Compound & Space group & System & Theory & Remark & Result & lab value \\
\hline
orthorhombic PdSbAs & Pmn2_1 & +0.8% biaxial strain in the (001) plane & r2SCAN meta-GGA & - & longest Pd bond length in the first coordination shell 2.680 Å; strain along the (001) plane normal -0.476 % & - \\
monoclinic Mg2Zn2SnPbO8 & C2/m & - & HSE06 hybrid DFT & - & calculated band gap 2.96 eV & - \\
cubic Ag3Cd & Pm-3m & on the lattice of Ag3In & HSE12 & doubtful: the k-mesh, or the interpolation on it, may be too coarse & DOS near E_F (about ±0.2 eV) 0.269 states/eV per atom; mean Fermi velocity ⟨v_F⟩ 13.16 10⁵ m/s & - \\
Mg3InGaO6 & R3m & - & r2SCAN meta-GGA & - & E_f -2.48 eV/atom & - \\
tetragonal TiZrAg & I4mm & - & r2SCAN meta-GGA & - & density 7.139 g/cm³; mean nearest-neighbour (NN) spacing 2.869 Å; unit cell dimension a 3.125 Å; length of lattice vector c 11.77 Å; mean bond length between the Ti site and its 12 nearest neighbours 2.969 Å & - \\
MgTi2Rh3 & P4/mmm & - & OFR2 & doubtful: it includes the strain energy of another functional's geometry & E_f -0.77 eV/atom & - \\
YZrPt4Al2 & P-6m2 & - & DFT (PBEsol) & without LO-TO splitting & ω_max(Γ) 322 cm-1 & - \\
rhombohedral Y2N & R-3m & - & HSE06+D3(BJ) & - & calculated band gap 0.00 eV & - \\
trigonal La2Ag2SiGa & P3m1 & - & PET-OMat-S (machine-learned potential) & without LO-TO splitting & ω_max(Γ) 244 cm-1 & - \\
tetragonal ScHfAg4 & P4/mmm & - & DFT (PBEsol) & - & V/N 18.0 Å³/atom & - \\
PbTi2O5 & Pmmn & - & WC & - & calculated smallest valence-to-conduction band gap at the same k-point 2.298 eV & - \\
MgVGe & P4/nmm & at 4 GPa & DFT (PBEsol) & - & V/N 15.8 Å³/atom & - \\
tetragonal YMoGa & P4/nmm & - & r2SCAN meta-GGA & - & density 6.966 g/cm³; mean nearest-neighbour (NN) spacing 2.772 Å; unit cell dimension a 3.903 Å; length of lattice vector c 7.967 Å; mean bond length between the Ga site and its 9 nearest neighbours 2.862 Å & - \\
chalcopyrite-type CuPN2 & - & -3.6% uniaxial strain along [001] & DFT (PBEsol) & - & calculated smallest valence-to-conduction band gap at the same k-point 1.933 eV & - \\
cubic Pt4Al3Sn5 & P-43m & - & PET-OMAD-S (machine-learned potential) & - & E_f -0.61 eV/atom & - \\
monoclinic BeZnCd4S6 & Cm & - & WC & doubtful: it includes the strain energy of another functional's geometry & E_f -0.72 eV/atom & - \\
ZnAl2O4 spinel & Fd-3m & -0.75% uniaxial strain along [110] & DFT (PBEsol) & - & V/N 9.4 Å³/atom & unstrained ZnAl2O4 (Fd-3m): volume = 9.44 Å³/atom (diffraction) \\
cubic TaCoSi & F-43m & - & MS2 & - & V/N 14.5 Å³/atom & - \\
tetragonal AlB2N2P & I-4m2 & +1.5% uniaxial strain along [110] & PET-OMAD-S+D3(BJ) (machine-learned potential) & - & energy relative to the unstrained structure 2.017 meV atom⁻¹; uniaxial stress σ (positive in tension) 4.524 GPa & - \\
orthorhombic LiIrNiGa & Imm2 & - & PBEsol+DMFT & - & largest local d moment surviving at long times in the paramagnet 0.085 Bohr magnetons; largest instantaneous d-shell magnetic moment 0.992 Bohr magnetons; quasiparticle mass renormalisation 1.259 & - \\
rhombohedral Ba2AsPS6 & R3 & - & r²SCAN+D3(BJ) & - & E_f -1.30 eV/atom & - \\
hexagonal Zr3PtAl3Ge2 & P-62m & - & HSE12s & - & calculated band gap 0.00 eV & - \\
tetragonal Ti4RhPd & P4/mmm & - & PET-OMat-S (machine-learned potential) & - & E_f -0.53 eV/atom & - \\
rhombohedral BaRh2Ga & R-3m & - & DFT (PBEsol) & - & bulk modulus K 76 GPa & - \\
NiN & F-43m & - & HSE06 hybrid DFT & - & E_f 0.86 eV/atom & - \\
rhombohedral Sc2ZnSnO6 & R3 & -2% uniaxial strain along [0001] & DFT (PBEsol) & - & ε(0) 17.4 & - \\
MgCdHg2Se4 & I-42m & +1.6% uniaxial strain along [100], other dimensions held & PBE0 & without LO-TO splitting & ω_max(Γ) 264 cm-1 & - \\
B-vanadium(V) oxide & - & - & sX-LDA & - & calculated smallest valence-to-conduction band gap at the same k-point 2.791 eV & V2O5 (Pmmn): smallest direct gap = 2.3 eV (powder, diffuse reflectance) \\
HfSnO4 & Pmn21 & - & DFT (PBEsol) & - & bulk modulus K 200 GPa & - \\
orthorhombic gallium(III) oxide (Ga2O3) & Pbcn & +1% biaxial strain in the (010) plane & r2SCAN meta-GGA & - & calculated band gap 3.10 eV & unstrained Ga2O3 (β, C2/m): band gap = 4.6 eV \\
rhombohedral In3Al2As5 & R3m & +1.5% uniaxial strain along [0001] & r2SCAN meta-GGA & - & frequency of the lowest Γ-point optical mode (negative values denote imaginary frequencies) 35.61 cm-1 & - \\
rhombohedral ScSbNi2O6 & R3 & -1.5% biaxial strain in the (11-20) plane & HSE06 hybrid DFT & not the ground state & frequency of the lowest Γ-point optical mode (negative values denote imaginary frequencies) 183.2 cm-1 & - \\